DFT results

Compound, Space group, System, Method, Remark, Result, expt.
ZrMoS4, No. 187, uniaxially strained by +1.6% along [0001], PBE+D3(BJ), -, calculated band-gap energy 0.00 eV, -
ordered In0.75Al0.125Ga0.125Se, No. 38, -, MACE-MPA-0 (machine-learned potential), without LO-TO splitting, top zone-centre optical mode 329 cm⁻¹, -
GeSc2Te4, No. 166, -, rVV10, without LO-TO splitting, top zone-centre optical mode 232 cm⁻¹, -
ScInN2, P4/mmm, -1.5% uniaxial strain along [100], DFT-HSE06, -, calculated band-gap energy 1.67 eV, -
high quartz (SiO2), -, "(10-10) biaxial strain, ε = +1.6%", Tersoff (force field), -, strain energy 3.429 meV/atom; direction-averaged in-plane stress σ_ip (positive for tension) 2.417 GPa, -
AuAlTeSe, No. 129, "(001) biaxial strain, ε = -1.5%", DFT (LDA), -, calculated band-gap energy 0.00 eV, -
Fe5NiO8, No. 166, -, DFT-PBE, not the ground state; doubtful, DOS within ~0.4 eV of E_F 0.697 states/eV per atom; DOS spin polarization near E_F -92.91 %; highest spin moment of any atom 3.485 μ_B, -
NbN, Fm-3m, -, PET-OMat-S (machine-learned potential), -, compression modulus 269 GPa, bulk modulus 319 GPa (on a polycrystal)
TiWO5, No. 31, [010]–[100] shear strain: +1.5%, DFT-r2SCAN, -, strain energy 0.564 meV/atom; shearing stress (τ) 0.910 GPa, -
MnGeSSe, Pmn21, -, RPBE, -, DOS within ~0.2 eV of E_F 0.118 states/eV per atom; DOS spin polarization near E_F 5.60 %; highest spin moment of any atom 4.231 μ_B, -
ordered Zr0.25Ti0.75Si0.75Ge0.25, No. 6, -, optB86b-vdW, -, DOS within ~0.2 eV of E_F 0.294 states/eV per atom, -
TiMo7, No. 10, -, DFT-r2SCAN, -, DOS within ~0.2 eV of E_F 0.513 states/eV per atom, -